Calculated properties

Cu4In3Sn2Sb in P3m1 | DFT (r2SCAN) | ρ: 7.829 g cm⁻³ | average nearest-neighbour interatomic distance: 2.629 angstrom | a: 4.306 angstrom | c lattice constant: 12.65 angstrom | ⟨d_NN⟩ (Cu site, 8-fold coordination): 2.715 angstrom
Y2GaAlN4 in C2/m, -1% uniaxial strain along [010] | DFT-PBEsol | direction-averaged hole mass m_h (harmonic mean): 0.521 m₀ | strain energy per atom: 0.624 meV/atom | uniaxial stress (+ tensile, − compressive): -1.729 GPa
MgY2HfO6 in R3 | DFT-PBEsol | calculated minimum direct energy gap: 4.749 eV
Co4Cu3 in I4/mmm, -3% uniaxial strain along [100] | mBEEF | density of states N(E) averaged over approximately E_F ± 0.2 eV: 0.632 states/eV per atom | spin polarisation in the vicinity of the Fermi level: -58.75 % | largest local magnetic moment (spin contribution): 1.770 Bohr magnetons
RuGe in P6/mmm, No. 191 | hybrid DFT (HSE06) | density of states N(E) averaged over approximately E_F ± 0.2 eV: 0.744 states/eV per atom | elastic tensor component C11: 209.0 GPa | elastic tensor component C12: 251.0 GPa | elastic tensor component C13: 132.3 GPa | elastic tensor component C33: 293.5 GPa | elastic tensor component C44: 90.01 GPa
SnS2 in Fd-3m | B1WC | calculated electronic band gap: 2.20 eV; vs expt.: SnS2 (berndtite, P-3m1): band gap 2.1 eV
PtNi7 in P-6m2, No. 187, +1.2% (0001) biaxial strain | r²SCAN+rVV10 | total magnetic moment per atom: 0.72 Bohr magnetons per atom
FeIrPt6 in I4/mmm, +1% biaxial strain in the (001) plane | DFT-PBEsol | a: 3.899 angstrom | c lattice constant: 15.43 angstrom | ρ: 20.09 g cm⁻³ | average nearest-neighbour interatomic distance: 2.698 angstrom | shortest Ir–X distance (X in the first shell): 2.678 angstrom | maximum first-shell Ir–neighbour separation r_max: 2.757 angstrom
In2PbC in P63/mmc, No. 194 | hybrid DFT (HSE06) (remark: without LO-TO splitting) | maximum zone-center phonon frequency (no LO-TO splitting): 359 cm-1
alpha-UH2O4, +2% (100) biaxial strain | DFT (r2SCAN) (remark: without LO-TO splitting) | maximum zone-center phonon frequency (no LO-TO splitting): 3576 cm-1
CoPdNi4 in C2/m, No. 12, under uniaxial strain of +3% in the [100] direction | EAM (force field) | mean atomic volume: 11.8 Å³/atom
FeNi3S4 in P-43m, No. 215 | MACE-MPA-0 (machine-learned potential) | lowest q = 0 optical phonon frequency ν_opt (minus sign if imaginary): 79.64 cm-1
C22H12Se4 in P-1, No. 2 | vdW-DF2 (remark: doubtful) | direction-averaged hole mass m_h (harmonic mean): 2.524 m₀
Ba2LaTaO6 in C2/m, No. 12 | DFT (r2SCAN) | mean atomic volume: 16.2 Å³/atom
LuV2 in P6/mmm | DFT-PBEsol | incompressibility: 114 GPa
MgZnV2O6 in Amm2, No. 38, ↑↑↓ | r²SCAN0 (remark: doubtful: the k-mesh, or the interpolation on it, may be too coarse) | energy relative to the ferromagnetically initialized solution: -0.476 meV per V atom
Mo3Se2S2Te2 in Cm, No. 8 | r²SCAN+rVV10 | a: 13.41 angstrom | b-axis lattice constant: 3.340 angstrom | c lattice constant: 10.19 angstrom | ρ: 6.616 g cm⁻³ | average nearest-neighbour interatomic distance: 2.505 angstrom | conventional-cell β: 122.7 deg
Ag2CuSnSe4 in I-4, No. 82 | optB88-vdW | density of states N(E) averaged over approximately E_F ± 0.2 eV: 0.633 states/eV per atom
C10H6Cl2N4 in P-1, No. 2 | optB88-vdW | calculated electronic band gap: 1.75 eV
tetragonal molybdenum monoboride, under 2 GPa pressure | DFT-PBEsol | mean atomic volume: 10.1 Å³/atom; vs expt.: MoB (I41/amd) at ambient pressure: volume 10.23 Å³/atom (diffraction)
BiNbO4 (bismuth niobate) in Cmc21, No. 36, +0.75% (001) biaxial strain | DFT (r2SCAN) | direction-averaged hole mass m_h (harmonic mean): 1.430 m₀ | strain energy per atom: 1.035 meV/atom | average in-plane normal stress (+ tensile, − compressive): 1.876 GPa
beta-CuCNS in R3m, +0.8% uniaxial strain along [11-20] | DFT (r2SCAN) (remark: doubtful) | m_e*: 1.61 m₀
In3Ga2N3Sb2 in Imm2, No. 44 | hybrid DFT (HSE06) | calculated electronic band gap: 0.00 eV
CoPt2Al5 in I4/mmm | DFT (r2SCAN) | density of states N(E) averaged over approximately E_F ± 0.2 eV: 0.351 states/eV per atom